| Compound | Space group | Case | Functional | Remark | Result | lab value |
|---|---|---|---|---|---|---|
| ε-Cu3Sn | #59 | a < b setting | r2SCAN meta-GGA | - | unit-cell parameter a 4.2833 Å; cell length b 5.4686 Å; unit-cell parameter c 4.7876 Å | a = 4.32, b = 5.49, c = 4.74 Å (diffraction, on the paper's own axes) |
| step CuI* + Si* ⟶ SiI* + Cu* on the Cu(111) slab | - | - | r2SCAN+rVV10//rev-vdW-DF2 | this method puts whole depositions too far uphill | reaction energy E_rxn, non-interacting separate adsorbates 0.48 eV | - |